Calculated properties

Q: What does DFT (r2SCAN) give for dhcp Al in P6₃/mmc (at a pressure of 1.5 GPa) (remark: without LO-TO splitting)?
A: The highest optical phonon frequency at Γ is 359 cm-1.

Q: What does DFT (LDA) give for trigonal InAl₂P₂As in P3m1 (remark: without LO-TO splitting)?
A: The highest optical phonon frequency at Γ is 425 cm-1.

Q: What does PET-MAD-S 1.6 (machine-learned potential) give for tetragonal RbTi₂CP in P4mm (remark: without LO-TO splitting)?
A: The highest optical phonon frequency at Γ is 531 cm-1.

Q: What does DFT-PBEsol give for CuPt-ordered InGaAs₂ (remark: without LO-TO splitting)?
A: The highest optical phonon frequency at Γ is 246 cm-1.

Task: estimate the DFT-PBEsol result for trigonal magnesium zinc oxide (MgZn₂O₃) in P3m1 (at a pressure of 4 GPa) (remark: without LO-TO splitting).
Answer: highest optical phonon frequency at Γ 603 cm-1

Task: estimate the MACE-MPA-0 (machine-learned potential) result for high-pressure hexagonal Li₂CO₃ (remark: without LO-TO splitting).
Answer: highest optical phonon frequency at Γ 1370 cm-1
When Li2CO3 (C2/c) is measured, the highest zone-centre phonon is 1468 cm⁻¹ (powder, ATR infrared spectroscopy).

Q: What does PET-OMAD-S (machine-learned potential) give for a 2D slab of AlHO₂ (remark: without LO-TO splitting)?
A: The highest optical phonon frequency at Γ is 1383 cm-1.

Q: What does MACE-MPA-0 (machine-learned potential) give for trigonal LuTiTeO₆ in P312 (remark: without LO-TO splitting)?
A: The highest optical phonon frequency at Γ is 630 cm-1.

Task: estimate the PET-OMat-S (machine-learned potential) result for PtFe in Pm-3m (remark: not the ground state; without LO-TO splitting).
Answer: highest optical phonon frequency at Γ 175 cm-1

Q: What does DFT-PBE give for trigonal CdZnSeTe in P3m1 (+2.4% [112̄0] uniaxial strain) (remark: without LO-TO splitting)?
A: The highest optical phonon frequency at Γ is 183 cm-1.

Q: What does DFT (r2SCAN) give for cubic NbC (remark: without LO-TO splitting)?
A: The highest optical phonon frequency at Γ is 512 cm-1.
In experiments on it, the zone-centre TO phonon is 17 THz, or 567 cm⁻¹ (zone-centre optical mode, TO and LO not distinguished).

Q: What does MACE-MPA-0 (machine-learned potential) give for Sc4GaAlAs6 in P3m1 (remark: without LO-TO splitting)?
A: The highest optical phonon frequency at Γ is 316 cm-1.